BrI3Tl2 [P4/nmm, No. 129] by r²SCAN, of the electrons alone, at long wavelengths => birefringence δ 0.956, refractive index n 2.487
Pt-Cu-Zn compound Pt2CuZn [P4/mmm, No. 123] by DFT-PBEsol => density ρ 15.85 g/cm³, DOS at the Fermi level 0.38 per eV per atom
TaVH3 [Cmme] by DFT-r2SCAN => density ρ 9.70 g/cm³, energy relative to competing phases 82 meV atom⁻¹, cohesion energy 4.10 eV per atom, DOS at the Fermi level 0.35 per eV per atom
LiCu3S (lithium copper sulfide) [P4/nmm, No. 129] by DFT-PBEsol => total magnetic moment per atom 0.00 μB per atom
KNa2Nb3O9 (potassium sodium niobium oxide) [P3c1, No. 158] by DD-r²SCANH with spin-orbit coupling => DD-r2SCANH minimum direct gap minus fundamental gap 0.00 eV
Er2AlGe2 (erbium aluminum germanide) [P4/mbm, No. 127] by DFT-PBEsol => direction-averaged CLTE (PBEsol, full QHA, T = 300 K) 15.8 ppm/°C, degree of compensation of positive thermal expansion by NTE modes at T = 300 K, calculated with PBEsol 0.0 %, mismatch in average coefficient of linear thermal expansion (CLTE) at 300 K against a reference of 21 × 10⁻⁶/K (PBEsol) 6.5 ppm/°C
Na5Li2P5O16 [C2/c] by r²SCAN+rVV10 (remark: without LO-TO splitting) => maximum zone-center phonon frequency (no LO-TO splitting) 1308 1/cm
Cs2AgVS4 [Fddd] by r²SCAN+rVV10 => enthalpy of formation -1.16 eV per atom
Rb2PdC2 [P-3m1] by DFT-r2SCAN => density ρ 3.78 g/cm³, energy relative to competing phases -7 meV atom⁻¹, cohesion energy 4.21 eV per atom
TlB2N2 [Pmc21] by r²SCAN+rVV10 => width of the transparency window above the lowest plasmon 0.00 eV, hyperbolic bandwidth 1.35 eV, C* 19, lightness index L* 81, a* (CIE 1976 L*a*b*) -6, b* value 19
Ca3Be4Si4 (calcium beryllium silicide) [I4/mmm, No. 139] by DFT-r2SCAN => density ρ 2.42 g/cm³, energy relative to competing phases 85 meV atom⁻¹, cohesion energy 3.95 eV per atom, DOS at the Fermi level 0.08 per eV per atom
germania [Ama2, No. 40] by r²SCAN+rVV10 => enthalpy of formation -1.76 eV per atom; vs measured: GeO2 (phase not stated): formation enthalpy = -580 kJ/mol (298 K)
sodium gallate [Pna2_1, No. 33] by DFT-r2SCAN => cell volume per atom 13.1 Å³ per atom; vs measured: volume = 13.12 Å³/atom (diffraction)
Br7CsSb2 [I4/mmm, No. 139] by DFT-r2SCAN => high-frequency dielectric constant ε_∞ (r2SCAN) 10.15
Cu2Se [P43212] by r²SCAN+rVV10 => total magnetic moment per atom 0.00 μB per atom
CsGeS5Ta [P1, No. 1] by r²SCAN, of the electrons alone, at long wavelengths => birefringence δ 0.659, refractive index n 2.414
B8CaO6 [R-3m, No. 166] by DFT-r2SCAN => cell volume per atom 10.0 Å³ per atom
Na4CdO3 (sodium cadmium oxide) [Imm2, No. 44], temperature: 300, carriers: electrons, doping: 19 by DFT-r2SCAN => AMSET electron mobility along the second-best axis at 300 K 42 cm²/(V s), Fröhlich scattering fraction for electrons in the impurity-free crystal at 300 K 98 %, intrinsic electron–polar-phonon scattering rate at 300 K 116.0 per ps, electron DP constant 0.9 eV, electronic contribution to the dielectric constant as entered in AMSET 3.3, DC dielectric constant specified in the AMSET settings 9.9
SeTe2 [C2, No. 5] by r²SCAN+rVV10 => cell volume per atom 31.3 Å³ per atom
Ti-Mo-Sn compound TiMo2Sn [I4/mmm, No. 139] by DFT-r2SCAN => enthalpy of formation 0.13 eV per atom
Fe3Pd [Fm-3m], double counting: fixed, kelvin: 600 by PBEsol+DMFT at 600 K with a fixed double counting, paramagnetic => PM-state E_gap (DMFT) 0.0 eV, largest dynamically screened local magnetic moment along a single axis in the paramagnetic phase (DMFT) 2.5 μB, largest instantaneous local magnetic moment along one axis from DMFT 2.77 μB
Ta-W-Os compound Ta2WOs [P4/mmm, No. 123] by DFT-r2SCAN => enthalpy of formation -0.35 eV per atom
Mg2InGa3 [Cmmm] by DFT-r2SCAN => enthalpy of formation -0.06 eV per atom
NbIrB [Pnma] by time-dependent LDA => main peak position of the TDDFT energy-loss function 25.4 eV
Cl4NOZr4 [P-3m1, No. 164] by r²SCAN, from the Fermi surface => average Drude plasma frequency 3.60 eV
SrAg2ZrF8 (strontium silver zirconium fluoride) [I4/mmm, No. 139] by DFT-r2SCAN => enthalpy of formation -3.12 eV per atom
cuprous chromite [R-3m, No. 166] by a learned potential, quasi-harmonic to first order, on a structure that the potential relaxed and DFT didn't => α_L (directional avg., 300 K, ML potential) 4.7 ppm/°C, mean α_L (ML potential, 300–1000 K) 6.3 ppm/°C, average Grüneisen parameter at 300 K from a machine-learning potential 0.81, MLIP-predicted isochoric thermal pressure coefficient at 300 K 2.27 MPa/K, a-axis CTE at 300 K (MLIP) 6.4 ppm/°C, α_b (300 K, MLIP) 6.4 ppm/°C
NaCu2P2 (sodium copper phosphide) [I4/mmm, No. 139] by DFT-PBE => cell volume per atom 15.3 Å³ per atom
MgZnPI [Pna21] by DFT-r2SCAN => high-frequency dielectric constant ε_∞ (r2SCAN) 4.77
AsCs2I6Na [Fm-3m, No. 225] by r²SCAN+rVV10 => enthalpy of formation -1.09 eV per atom
BaCuF4 [Cmc21] by DFT-HSE06 => calculated E_g 4.43 eV
CuPt-ordered As2GaIn [R3m, No. 160] by DFT-HSE06 => calculated E_g 0.50 eV; vs measured: Ga0.5In0.5As (alloy): band gap = 0.8 eV (polycrystal, 100 K, direct, n = 5e16 to 2.5e18 cm-3, photoconductivity)